Simulation summary

Within DFT (PBE), beta-SbO2 (C2/c) is found to have a formation energy from the elements of -1.09 eV/atom. Measurements on Sb2O4 (phase not stated) find a formation enthalpy of -213 kcal/mol (298 K).

Co5Ge2Si3 (C2/m) (+1.5% biaxial strain in the (001) plane) was studied in DFT (PBEsol), where its near-Fermi-level density of states (DOS, window half-width ≈ 0.2 eV) equals 0.527 states/eV per atom, its spin polarization near the Fermi level equals 4.52 %, its largest on-site spin moment equals 0.577 μB, its strain energy equals 2.797 meV/atom and its average in-plane normal stress (+ tensile, − compressive) equals 2.896 GPa.

intermetallic Fe4Co3Pd (Cmmm) was studied in WC, where its net spin moment equals 2.12 Bohr magnetons per atom.

Within HSE06@PBE, BaAlBO3F2 (P-62c) is found to have a computed E_g^dir of 8.438 eV. In the lab, BaAlBO3F2 (P-62c) shows an optical gap of 7.52 eV (UV absorption edge).

Within DFT (LDA), a sheet of HfZrSe4 (remark: without LO-TO splitting) is found to have an ω_max(Γ) of 248 cm^-1.

Within DFT (PBE), lanthanum manganese iron oxide (La2MnFeO6) (Fm-3m) is found to have a cell parameter a of 7.780 Å, a D_calc of 6.834 g cm⁻³ and an average distance from each atom to its closest neighbor of 2.085 Å.

zirconium platinum silicide (ZrPtSi2) (Pmn2_1) was studied in DFT (PBEsol), where its cell volume per atom equals 15.5 Å^3/atom.

Within DFT (r2SCAN), sodium lithium zinc sulfide (Na3LiZn2S4) (Imm2) is found to have a longest center-to-vertex distance in the Li coordination polyhedron of 2.337 Å.

magnesium cadmium zinc oxide (Mg3CdZn2O6) (P3m1) was studied in SevenNet-l3i5 (machine-learned potential), where its compression modulus equals 114 GPa.

Al6P5As (P3m1) (under biaxial strain of -1% in the (0001) plane) was studied in DFT (PBEsol), where its ε_zz (z normal to the (0001) plane) equals 0.567 %.

Within DFT (PBE), gallium aluminum antimonide (GaAl6Sb7) (R3m) is found to have a m_h* (harmonic average over directions) of 0.133 m_0.

Within PET-OMAD-S (machine-learned potential), intermetallic CsBi2 (Fd-3m) is found to have a cell volume per atom of 37.1 Å^3/atom.

hafnium nickel silicide (HfNiSi2) (Pmm2) was studied in DFT (PBEsol), where its D_calc equals 8.415 g cm⁻³, its average distance from each atom to its closest neighbor equals 2.432 Å, its cell parameter a equals 3.729 Å, its cell length b equals 12.75 Å, its lattice parameter c equals 4.871 Å and its mean first-shell distance at the Ni site equals 2.614 Å.

Ru2GeSi (P21) (-1% biaxial strain in the (001) plane) was studied in hybrid DFT (HSE06) (remark: doubtful: the step to a band edge, which was taken from another method's bands, may not hold here), where its computed E_g^dir equals 0.645 eV. As measured, unstrained RuSi0.5Ge0.5 (alloy, P213) has a band gap of 0.2 eV (electrical transport).

ordered InP0.5Sb0.5 (Pmn2_1) was studied in DFT (PBE), where its D_calc equals 5.109 g cm⁻³, its average distance from each atom to its closest neighbor equals 2.647 Å, its cell parameter a equals 4.443 Å, its cell length b equals 8.925 Å, its lattice parameter c equals 6.268 Å and its average distance from the P site to its 4 nearest neighbors equals 2.617 Å.

A sheet of InGaSSe was studied in hybrid DFT (HSE06), where its computed electronic band gap equals 2.93 eV.

CuAl4 (I4/mmm) was studied in DFT (LDA), where its near-Fermi-level density of states (DOS, window half-width ≈ 0.2 eV) equals 0.339 states/eV per atom.

A sheet of titanium tin selenide (TiSnSe4) (in-plane ε_xx = ε_yy = +1.5%) was studied in DFT (PBEsol), where its near-Fermi-level density of states (DOS, window half-width ≈ 0.2 eV) equals 0.215 states/eV per atom, its strain energy equals 3.931 meV/atom and its average in-plane stress (tensile positive) equals 1.088 N/m.

HfZrTi2Ge4Si4 (C222) (+0.75% uniaxial strain along [010]) was studied in DFT (r2SCAN), where its cell volume per atom equals 16.1 Å^3/atom.

wurtzite GaN (P63mc) was studied in PET-OMat-S (machine-learned potential), where its softest optical mode frequency at q = 0 (negative if unstable) equals 145.8 cm^-1.

ordered In0.5Ga0.5S (P-6m2) was studied in PBE+D3(BJ) (remark: without LO-TO splitting), where its ω_max(Γ) equals 331 cm^-1.

CdHgSSe (P3m1) was studied in DFT (PBEsol), where its compression modulus equals 55 GPa.

zirconium telluride (Zr2Te3) (R-3) (uniaxial [0001] strain of +0.5%) was studied in DFT (PBEsol), where its mean strain normal to the load axis equals -0.170 %.

hexagonal Ni2In (P = 3 GPa) was studied in DFT (PBEsol), where its cell volume per atom equals 13.2 Å^3/atom. Measurements on Ni2In (P63/mmc) at ambient pressure find a volume of 13.56 Å³/atom (diffraction).

Within GFN1-xTB (tight binding), SiC3 (Imm2) (uniaxially strained by +3% along [100], zero transverse strain) is found to have a m_h* (harmonic average over directions) of 1.052 m_0, a strain energy of 12.52 meV/atom and a uniaxial tensile stress (negative in compression) of 15.52 GPa.

GeSi2O6 (C2) (-1.2% uniaxial strain along [001]) was studied in DFT (LDA), where its average electron effective mass equals 0.59 m_0.

TaSbS5 (I4mm) was studied in SevenNet-0 (machine-learned potential) (remark: doubtful: it relaxed to a cell whose proportions differ from the given one's by over 8%; without LO-TO splitting), where its ω_max(Γ) equals 551 cm^-1.

Ni (Fm-3m) (starting from cubic close packing) was studied in DFT (r2SCAN), where its near-Fermi-level density of states (DOS, window half-width ≈ 0.2 eV) equals 1.285 states/eV per atom, its Fermi-surface average of v_F equals 3.426 10⁵ m/s, its spin polarization near the Fermi level equals -77.57 %, its Hill-averaged shear modulus G_H equals 107.0 GPa, its VRH-averaged elastic modulus E equals 277.2 GPa and its second-order elastic constant C11 equals 315.8 GPa. When it is measured, the shear modulus is 76 GPa (typical value), the Young's modulus is 210 GPa (298 K) and the C11 is 246.5 GPa (fcc).

L10 AuCu (P4/mmm) was studied in DFT (PBEsol) (remark: doubtful), where its Fermi-surface average of v_F equals 9.470 10⁵ m/s.

Within PET-OMAD-S (machine-learned potential), bismuth aluminum oxide (Bi2Al4O9) (Pbam) (uniaxial [010] strain of -1%) is found to have a cell volume per atom of 11.9 Å^3/atom. As measured, unstrained Bi2Al4O9 (Pbam) has a volume of 11.91 Å³/atom (300 K, diffraction).

ordered GaP0.5As0.5 (Pm) was studied in DFT (LDA), where its computed electronic band gap equals 1.07 eV. In the lab, GaP0.5As0.5 (alloy, F-43m) shows a band gap of 2.0 eV (300 K).

intermetallic MgAg2Al (Fm-3m) (keeping the MgAg2Cd lattice) was studied in DFT (PBEsol), where its near-Fermi-level density of states (DOS, window half-width ≈ 0.2 eV) equals 0.237 states/eV per atom and its Fermi-surface average of v_F equals 12.59 10⁵ m/s.